Computed values

2H-carborundum in P63mc (+3% biaxial strain in the (0001) plane) was studied in PET-MAD-S 1.6 (machine-learned potential), where its cell volume per atom equals 10.9 A^3/atom. As measured, unstrained SiC (P63mc) has a volume of 10.34 Å³/atom (diffraction).

tetragonal TiTaW2 in P4mm was studied in DFT-PBE, where its cell volume per atom equals 16.6 A^3/atom.

Within DFT-PBE, hexagonal NbVN2 in P-6m2 is found to have a cell volume per atom of 9.8 A^3/atom.

trigonal Pb2SSe in P3m1 was studied in DFT-r2SCAN, where its cell volume per atom equals 29.1 A^3/atom.

Within DFT (LDA), tetragonal aluminium orthophosphate in I-4 (at 4 GPa) (remark: doubtful: it relaxed to a cell whose proportions differ from the given one's by over 8%) is found to have a cell volume per atom of 11.3 A^3/atom. When AlPO4 (P3121) at ambient pressure is measured, the volume is 12.86 Å³/atom (diffraction).

tetragonal InAl2PAs2 in I-4m2 (+1.5% biaxial strain in the (001) plane) was studied in GFN1-xTB (tight binding), where its cell volume per atom equals 23.5 A^3/atom.

Within DFT (LDA), LaH3 in Fm-3m is found to have a cell volume per atom of 10.2 A^3/atom.

calcite calcium carbonate was studied in PET-MAD-S 1.6 (machine-learned potential), where its cell volume per atom equals 12.3 A^3/atom. Measurements on it find a volume of 12.22 Å³/atom (diffraction).

Within DFT-r2SCAN, fcc vanadium dihydride (-1% biaxial strain in the (001) plane) is found to have a cell volume per atom of 6.0 A^3/atom. As measured, unstrained VH2 (Fm-3m) has a volume of 6.49 Å³/atom (diffraction).

trigonal ScGaN2 in P3m1 (-3% biaxial strain in the (0001) plane) was studied in RPBE, where its cell volume per atom equals 13.2 A^3/atom.

Heusler NbRu2Al (at 12 GPa) was studied in DFT-r2SCAN, where its cell volume per atom equals 14.1 A^3/atom. In the lab, NbRu2Al (Fm-3m) at ambient pressure shows a volume of 14.43 Å³/atom (diffraction).

Within DFT-PBEsol, In2AlP3 in I-4m2 is found to have a cell volume per atom of 23.6 A^3/atom.

hexagonal KHgAs in P63/mmc was studied in PET-OMAD-S (machine-learned potential), where its cell volume per atom equals 29.4 A^3/atom. As measured, it has a volume of 29.24 Å³/atom (diffraction).

Within DFT-PBEsol, Pt2GeSi in P4mm is found to have a cell volume per atom of 15.0 A^3/atom.

B20 ruthenium monosilicide was studied in PET-OMAD-S (machine-learned potential), where its cell volume per atom equals 12.9 A^3/atom.

Within r2SCAN+D4, LaOCl in P4/nmm is found to have a cell volume per atom of 19.4 A^3/atom. Measurements on LaOCl (P4/nmm) find a volume of 19.46 Å³/atom (diffraction).

tetragonal Cd2HgSSe2 in I-4m2 was studied in PBEsol+D3, where its cell volume per atom equals 26.6 A^3/atom.

Within DFT (LDA), cubic LiIrGa2 in Fm-3m (at 6 GPa) is found to have a cell volume per atom of 12.7 A^3/atom. In experiments on LiIrGa2 (Fm-3m) at ambient pressure, the volume is 13.53 Å³/atom (diffraction).

fcc Ir in Fm-3m was studied in DFT-PBE, where its cell volume per atom equals 14.5 A^3/atom. As measured, it has a volume of 14.15 Å³/atom (diffraction).

Within DFT-PBEsol, trigonal CaZn2As2 in P-3m1 is found to have a cell volume per atom of 20.3 A^3/atom. In the lab, it shows a volume of 21.03 Å³/atom (diffraction).

tetragonal In2GaAlSb4 in P-42m was studied in DFT-PBEsol, where its cell volume per atom equals 31.7 A^3/atom.

Ga2AlN3 in P3m1 (+1% biaxial strain in the (0001) plane) was studied in MACE-MPA-0+D3(BJ) (machine-learned potential), where its cell volume per atom equals 11.3 A^3/atom.

Within DFT (LDA), Ti2Ga in P63/mmc (-4.5% biaxial strain in the (0001) plane) is found to have a cell volume per atom of 14.1 A^3/atom. As measured, unstrained Ti2Ga (P63/mmc) has a volume of 16.15 Å³/atom (diffraction).

hexagonal SiSn in P-6m2 (+0.75% biaxial strain in the (0001) plane) was studied in MS2, where its cell volume per atom equals 27.3 A^3/atom.

ScAlN2 in R-3m was studied in DFT (LDA), where its cell volume per atom equals 9.5 A^3/atom.

cubic potassium metatantalate in Pm-3m was studied in DFT-PBE, where its cell volume per atom equals 12.8 A^3/atom. In experiments on KTaO3 (Pm-3m), the volume is 12.69 Å³/atom (298 K, diffraction).

rock-salt LaSe in Fm-3m was studied in PET-OMAD-S (machine-learned potential), where its cell volume per atom equals 27.3 A^3/atom. In experiments on it, the volume is 27.82 Å³/atom (diffraction).

Within DFT-r2SCAN, hexagonal trinickel carbide in P6322 is found to have a cell volume per atom of 9.6 A^3/atom.

Within PET-OMAD-S (machine-learned potential), D022 NbAl3 in I4/mmm is found to have a cell volume per atom of 15.7 A^3/atom.

CsCl-type SrCd was studied in PET-OMat-S (machine-learned potential), where its cell volume per atom equals 33.8 A^3/atom. Measurements on it find a volume of 32.07 Å³/atom (diffraction).

Within AM05, 3R-silver indium oxide (+1.2% biaxial strain in the (0001) plane) is found to have a cell volume per atom of 15.3 A^3/atom. In the lab, unstrained AgInO2 (R-3m) shows a volume of 14.63 Å³/atom (diffraction).

Within DFT-PBE, corundum-type gallium sesquioxide is found to have a cell volume per atom of 10.1 A^3/atom. Measurements on Ga2O3 (C2/m) find a volume of 10.44 Å³/atom (273 K, diffraction).